Compound	Space group	Case	observed	Method	Remark	Result
Ag2UF6	P-62m, no. 189	-	-	DFT-PBEsol	without LO-TO splitting	highest phonon wavenumber at q = 0 (without LO–TO splitting) 451 cm-1
chalcopyrite MgSiP2	-	-4.5% uniaxial strain parallel to [110]	unstrained MgSiP2 (chalcopyrite, I-42d): band gap 2.34 eV (UV-vis-NIR transmittance)	DFT-HSE06	-	calculated E_g 2.12 eV
BaPb2Te2Se	Immm, no. 71	-	-	GLLB-SC	-	average electron effective mass 0.23 m_0
Cu3Al5	Pmmm, no. 47	-	-	EAM (force field)	-	V/N 15.1 Å³ per atom
Ni7Si	Fm-3m, no. 225	-	-	SOGGA	-	V/N 10.3 Å³ per atom
Au2CuPbSe4	I-42m, no. 121	-	-	rMS-RPBEl	-	DOS near E_F (about ±0.2 eV) 0.571 states/eV per atom
Pt2Pd3Si4	P3m1	-	-	DFT-HSE06	-	calculated E_g 0.00 eV
LiVOsSn	F-43m, no. 216	at the lattice parameters of LiNbOsSn	-	r2SCANh	-	calculated minimum direct band gap 1.425 eV